DFT results

Calculations on the (11-20) surface plane of Ni2CuAl5 in R3m, rhombohedral (4.2 Å film) with GGA-PBEsol yield a specific surface energy of 1.52 J/m².
Calculations on a Fe_W center in WO3 in P-42_1m, tetragonal (1 in 8) with r²SCAN yield a cell spin magnetic moment of 4 Bohr magnetons and a highest spin moment of any atom of 1.851 Bohr magnetons.
With r²SCAN, we obtain for a neutral Va_Ta center in ordered Ta0.5Nb0.5Ru2Co in P4/mmm, tetragonal (32-atom cell) a DOS within ~0.4 eV of EF of 1.167 states/eV per atom.
Calculations on the (110) surface plane of MoCo2Al in P4/mmm, tetragonal (7.6 Å film) with r²SCAN yield a DOS within ~0.2 eV of EF of 0.899 states/eV per atom.
Calculations on the (001) surface plane of Ti5MnPt6 in Immm, orthorhombic (17.6 Å film) with GGA-PBEsol yield a DOS within ~0.2 eV of EF of 1.023 states/eV per atom, a DOS spin polarization near EF of -0.17 % and a highest spin moment of any atom of 2.576 Bohr magnetons.
Experimentally, bulk Ba2V2O7 (P-1) has a band gap of 3.09 eV (powder, UV-visible absorption edge). With HSE, we obtain for the (110) surface plane of Ba2V2O7 in C2/m, monoclinic (12.3 Å film) a theoretical minimum direct band gap of 5.096 eV.
With PBEsol+DMFT, we obtain for the (10-10) surface plane of MnGe in P6/mmm, hexagonal (15.9 Å film) a largest persistent d-electron local moment in the paramagnet of 2.581 Bohr magnetons and a highest instantaneous on-site magnetic moment of the d electrons of 3.008 Bohr magnetons.
Calculations on an As_S center in Cd3SSe2 in Cc, monoclinic (1 in 6) with HSE (remark: doubtful) yield a theoretical widest band gap in the vicinity of the Fermi level of 0.494 eV.
Calculations on a neutral Cu_i center in Sr6N2OF3 in C2/m, monoclinic (36-atom cell) with GGA-PBEsol yield a DOS within ~0.4 eV of EF of 0.146 states/eV per atom.
Calculations on an Al_Ga center (4-fold site) in Sr2Zn4Ga3Ge in C222, orthorhombic (1 in 9) with PET-OMat-S (machine-learned potential) yield a substitution energy of 0.20 eV.
With HISS, we obtain for a sheet of MnCo2Se6 in C2/m (2 layers) an E_vac − EF of 6.20 eV.
With r²SCAN+rVV10, we obtain for the (110) surface plane of TaCo8 in I4/mmm, tetragonal (10.6 Å film) a DOS within ~0.2 eV of EF of 0.686 states/eV per atom, a DOS spin polarization near EF of -41.17 % and a highest spin moment of any atom of 1.834 Bohr magnetons.